We ran r2SCAN+U+rVV10 on Rb3Ag2FeCl9 in P-3m1 and found that its electrons per atom (filled shells, Rb 4p) is 6.0, its band centre from the Fermi level (filled shells, Rb 4p) is -9.90 eV, its electrons per atom (filled shells, Ag 4d) is 9.7, its band centre from the Fermi level (filled shells, Ag 4d) is -3.21 eV, its electrons per atom (filled shells, Fe 3d) is 5.8 and its band centre from the Fermi level (filled shells, Fe 3d) is -6.79 eV.

When Cs3PdCl5 in P4/mbm, no. 127 is calculated with r2SCAN+rVV10, the mean electron mass is 20.00 electron masses.

We ran DFT (r2SCAN) on Ba3Au3Zn2 in Cmcm, no. 63 and found that its states at Fermi level with spin-orbit coupling is 0.61 per eV per atom.

When ZrFe4B2 in P42/mnm is calculated with DFT (r2SCAN), the interband ε2 (3 eV) is 14 and the interband ε2 (5 eV) is 8.7.

We ran DFT (r2SCAN) on Y2ScRhGa3Ge2 in Amm2, no. 38 and found that its field gradient Vzz (Rh) is 3.61 ×10²¹ V/m², its field gradient's asymmetry (Rh) is 0.79, its field gradient Vzz (Ge) is -10.4 ×10²¹ V/m², its field gradient's asymmetry (Ge) is 0.16, its quadrupole coupling size (Ge) is 49.5 MHz and its highest NQR line (Ge) is 8.23 MHz.

We ran hybrid DFT (HSE06) on Cs2RbTiBr6 in Pmmn and found that its sizes of the largest moments within atomic spheres (Ti) is 0.86 μB.

When Sr2MnHfO6 in P4/mmm, no. 123 is calculated with r2SCAN+U, the computed band gap is 0.4 eV.

We ran r2SCAN+rVV10 on CePaTe4 in Imm2, no. 44 and found that its spin polarisation of current is -39 %.

We ran DFT (r2SCAN) on Ba2Ag2Zn3 in C2/m, no. 12 and found that its electrons per atom (filled shells, Ba 5p) is 6.0, its band centre from the Fermi level (filled shells, Ba 5p) is -14.19 eV, its electrons per atom (filled shells, Ag 4d) is 9.9, its band centre from the Fermi level (filled shells, Ag 4d) is -5.01 eV, its electrons per atom (filled shells, Zn 3d) is 10 and its band centre from the Fermi level (filled shells, Zn 3d) is -7.46 eV.

We ran DFT (r2SCAN) on RbScHBP2O9 in P-1, no. 2 and found that its shear modulus is 35.4 GPa, its Young's modulus is 88.6 GPa, its Poisson ratio is 0.25, its density is 3.11 g/cm³, its hydrostatic bulk modulus is 56.1 GPa and its universal anisotropy index is 0.94.

When Mg2ScTa3N6 in C2/m, no. 12 is calculated with DFT (r2SCAN), the plasma frequency is 4.95 eV, the rms Fermi velocity is 5.70 ×10⁵ m/s, the resistivity times mean free path is 12.1 ×10⁻¹⁶ Ω m², the lowest plasma frequency is 3.36 eV, the highest plasma frequency is 5.83 eV and the resistivity times mean free path along best axis is 8.98 ×10⁻¹⁶ Ω m².

When Rb2GaNpCl6 in P-1 is calculated with r2SCAN+rVV10, the energy of formation is -2.1 eV per atom.

When AgCdGaTe3 in Cm, no. 8 is calculated with r2SCAN+rVV10, the electrons per atom (filled shells, Ag 4d) is 9.9, the band centre from the valence band top (filled shells, Ag 4d) is -4.06 eV, the electrons per atom (filled shells, Cd 4d) is 10, the band centre from the valence band top (filled shells, Cd 4d) is -8.96 eV, the electrons per atom (filled shells, Ga 4s) is 1.2 and the band centre from the valence band top (filled shells, Ga 4s) is -7.54 eV.

We ran r2SCAN shifted to the HSE06 gap on CrVSe3 in P21/m, no. 11 and found that its computed onset above band gap is 0.09 eV, its onset of direct absorption at 10 per μm is 1.55 eV, its direct absorption at 589 nm is 37 per μm and its efficiency of an ideal solar cell 0.5 μm thick by direct absorption is 27.3 %.

We ran DFT (r2SCAN) on Li7(NH)3(NH2) in Pna21, no. 33 and found that its energy above hull is 6 meV/atom, its cohesive energy is 3.19 eV/atom and its density is 1.42 g/cm³.

We ran DFT (r2SCAN) on the 121Sb Mössbauer spectrum of Ta2Rh2GaSb in I-42d, no. 122 and found that its isomer shift against InSb (Sb) is 2.94 mm/s, its quadrupole coupling (Sb) is -0.73 mm/s, its field gradient Vzz (Sb) is 1.65 ×10²¹ V/m² and its field gradient's asymmetry (Sb) is 0.00.

We ran DFT (r2SCAN) on SrRh2Al10 in Cmcm, no. 63 and found that its colour CIELAB (L*) is 83, its colour CIELAB (a*) is 0.00, its colour CIELAB (b*) is 1 and its colour CIELAB (C*) is 1.

We ran r2SCAN+rVV10 on AgF2 in Immm and found that its largest spin moment within a sphere is 0.53 μB. Experiment gives AgF2 (Pbca) an ordered moment of 0.7 μB (for Ag).

We ran r2SCAN+rVV10 on MnC10O2N8H8 in P-1 and found that its energy of formation is 0.0 eV per atom.

We ran DFT (r2SCAN) on Ca2Au6Al3 in R-3c, no. 167 and found that its mean Bader basin volume (Ca) is 13.9 Å³, its mean Bader basin volume (Au) is 27.4 Å³ and its mean Bader basin volume (Al) is 8.0 Å³.

When Hg3ZrS2Cl6 in P21/c is calculated with r2SCAN+rVV10, the volume is 26 Å³ per atom. In experiments on it, the volume is 26.16 Å³/atom (diffraction).

We ran DFT (r2SCAN) on PuOs2Si2 in I4/mmm, no. 139 and found that its absorption of a small sphere in water (400 to 700 nm) is 15 μm²/μm³ and its absorption of a small sphere in water (700 to 1350 nm) is 5.7 μm²/μm³.

We ran r2SCAN+rVV10 shifted to the HSE06 gap on IrTe6Br3 in R-3c, no. 167 and found that its refractive index at 589 nm (across c) is 4.35 and its refractive index at 589 nm (along c) is 4.66.

When C14H16Cl2PtS2 in P-1, no. 2 is calculated with r2SCAN+rVV10, the volume is 11 Å³ per atom. When C14H16Cl2PtS2 (P-1) is measured, the volume is 11.44 Å³/atom (150 K, diffraction).

When CaN2Br2 in C2/m, no. 12 is calculated with r2SCAN+rVV10, the electron mass within layers is 0.84 m_e, the electron density of states mass is 2.4 m_e, the effective density of conduction states at 300 K is 9.3e+19 per cm³, the distance to the next conduction band is 0.17 eV, the hole mass is 4.4 m_e and the hole mass within layers is 3.0 m_e.

We ran DFT (r2SCAN) on SrRu2O6 in P63/mcm, no. 193 and found that its elastic constant (C11) is 212 GPa, its elastic constant (C12) is 121 GPa, its elastic constant (C13) is 63.1 GPa, its elastic constant (C33) is 112 GPa and its elastic constant (C44) is 31.5 GPa.

We ran DFT (r2SCAN) on Mg2Cu4Au3 in C2/m, no. 12 and found that its field gradient Vzz (Mg) is 0.68 ×10²¹ V/m², its field gradient's asymmetry (Mg) is 0.11, its quadrupole coupling size (Mg) is 3.28 MHz and its highest NQR line (Mg) is 0.982 MHz.

We ran DFT (r2SCAN) on Ir3Al4 in R-3m, no. 166 and found that its energy of formation is -0.9 eV per atom.

We ran DFT (r2SCAN) on HfZr6Nb in Amm2 and found that its bulk modulus is 102 GPa.

We ran DFT (r2SCAN) on La2Rh2In in Immm, no. 71 and found that its shear modulus is 16.5 GPa, its Young's modulus is 46.6 GPa, its Poisson ratio is 0.41, its density is 8.45 g/cm³, its hydrostatic bulk modulus is 89.5 GPa and its universal anisotropy index is 2.0.

When LaZn2Si2 in P4/nmm, no. 129 is calculated with DFT (r2SCAN), the volume is 19 Å³ per atom.

We ran DFT (r2SCAN) on Ti6CoGe2 in P-62m and found that its largest spin moment within a sphere is 0.48 μB.